Computed values

With r2SCAN50, we obtain for monoclinic Pb2CaBrCl5 (Cm) (remark: doubtful: it includes the strain energy of another functional's geometry) a formation energy referenced to the C2/m phases of CaPb2Br6 and CaPb2Cl6 of 2.495 meV per atom.
With SOGGA, we obtain for monoclinic K2S2O5 (P21/m) (-2.25% (001) biaxial strain) a calculated bandgap of 3.37 eV.
In the lab, ZnS (P63mc) shows a = 3.824, c = 31.2 Å (wurtzite 10H). In the lab, ZnS (phase not stated) shows a density of 4.079 g/cm³ (300 K). With r2SCAN, we obtain for 10H-ZnS a lattice parameter a of 3.810 Å, a c-axis lattice parameter of 31.14 Å, a density ρ of 4.134 g/cm3, an avg. NN distance rNN of 2.333 Å, a d_min(S–first shell) of 2.333 Å and a longest S–X distance (X = first-shell neighbor) of 2.338 Å.
Experiment gives unstrained CoPdO2 (R-3m) a band gap of 0 eV (a metal, no gap). Calculations on CoPdO2 delafossite (+0.75% axial strain in the [1-100] direction) with PBEsol+DMFT yield a calculated bandgap of 0.00 eV.
Calculations on monoclinic Ga2HgS2Se2 (C2) (applied [100]–[010] shear of +4.5%) with r2SCAN yield a static relative permittivity of 12.0.
With r2SCAN+D3(BJ), we obtain for Li2HfCl6 (P-31m) a heat of formation of -2.18 eV per atom.
Calculations on tetragonal AlPdYSi2 (I-4m2) with PBEsol yield a mean atomic volume of 16.7 Å³ per atom.
With HSE06, we obtain for VInO4-V a calculated bandgap of 3.05 eV.
Calculations on monoclinic ordered InSe0.25S0.75 (Cm) (+1% (100) biaxial strain) with LDA yield a calculated minimum direct band gap of 0.313 eV.
With r2SCAN, we obtain for MgHg4STe4 (I-4m2) (at 3 GPa) a lattice parameter a of 4.488 Å, a c-axis lattice parameter of 30.91 Å, a density ρ of 7.303 g/cm3, an avg. NN distance rNN of 2.700 Å, a d_min(Hg–first shell) of 2.579 Å and a longest Hg–X distance (X = first-shell neighbor) of 2.788 Å.
With r2SCAN, we obtain for cubic Pt3W (Pm-3m) (constrained to the WNi3 lattice) an avg. NN distance rNN of 2.554 Å and an average nearest-neighbor distance at the 12-coordinate Pt site of 2.554 Å.
Experiment gives Ge (Fd-3m) a volume of 22.63 Å³/atom (298 K, diffraction). Calculations on Ge (I4/mmm) with PBEsol yield a mean atomic volume of 18.3 Å³ per atom.
Calculations on tetragonal GaNaGeO4 (I-4) with HSE06 yield a calculated minimum direct band gap of 5.330 eV.
Calculations on rhombohedral ordered Mg0.5Zn0.5O (R3m) (+2.4% (10-10) biaxial strain) with rigid-ion Morse (force field) yield a mean atomic volume of 12.1 Å³ per atom.
Calculations on rhombohedral AlGa2B2P5 (R3m) with HSE06 yield a heat of formation of -0.29 eV per atom.
Calculations on VMoIrAu (Pmmm) with r2SCAN yield a mean atomic volume of 14.8 Å³ per atom.
With r2SCAN+rVV10, we obtain for tetragonal Pd3Sc2Y (P4/mmm) a mean atomic volume of 18.8 Å³ per atom.
With HSE06, we obtain for tetragonal AlGaBeTe4 (I-4) (+0.8% (001) biaxial strain) a calculated minimum direct band gap of 2.434 eV, an energy difference ΔE with respect to the unstrained lattice of 0.758 meV per atom and a direction-averaged in-plane stress σip (positive for tension) of 0.518 GPa.
With PET-OMAD-S (machine-learned potential), we obtain for CsBiSeS (Cm) a G_Hill of 17.47 GPa, a Young's modulus (Voigt–Reuss–Hill average) of 44.85 GPa, a maximum zone-centre phonon frequency ω_max of the modelled cell of 213.3 1/cm, a formation energy referenced to the R3m phases of CsBiSe2 and CsBiS2 of 5.420 meV per atom, a VRH Poisson's ratio of 0.284 and a polycrystalline longitudinal elastic wave velocity vl of 3.108 km/s.
Calculations on tetragonal TlLi2AsS4 (I-42m) with LDA yield an elastic stiffness constant C33 of 42.59 GPa, an elastic stiffness constant C44 of 9.60 GPa, a VRH Poisson's ratio of 0.328, a polycrystalline longitudinal elastic wave velocity vl of 3.641 km/s, a speed of sound (shear waves, polycrystal) of 1.842 km/s and a θD^el of 223.7 K.
With PBEsol, we obtain for β-SrCN2 (R-3m) (at a pressure of 2 GPa) a relative volume change of -3.070 %.
With r2SCAN+D3(BJ)-ATM, we obtain for rhombohedral Hf5Si (R32) an average DOS within approximately ±0.2 eV of the Fermi level of 0.577 states/eV per atom.
With r2SCAN, we obtain for hexagonal ordered Hf0.5Zr0.5N (P63/mmc) (remark: doubtful) a basal-plane resistivity due to electron-phonon scattering at 300 K of 58.86 μΩ cm, a phonon-limited resistivity along the c axis at 300 K of 22.75 μΩ cm, an e-ph coupling constant of 0.109 and an electron mean free path at 300 K of 23.58 nm.
Calculations on rhombohedral Zn3HgS3Se (R3m) with PBEsol (remark: without LO-TO splitting) yield an ω_max(Γ) of 301 1/cm.